## GaGeTe in C2/m
r²SCAN+rVV10 results
remark: without LO-TO splitting
highest optical phonon frequency at Γ: 297 cm⁻¹
experiment: GaGeTe (alpha, trigonal layered, R-3m): highest zone-centre phonon 296 cm⁻¹ (300 K, Raman scattering)

## HfTiSi (hafnium titanium silicide) in P4/nmm, tetragonal, uniaxially strained by +2.4% along [110]
r2SCAN results
volume: 17.4 Å³/atom

## InAlN2 in P3m1
r2SCAN results
volume: 12.9 Å³/atom

## YScAg2S4 (yttrium scandium silver sulfide) in Cmm2, orthorhombic
HSE06 results
calculated E_gap: 1.97 eV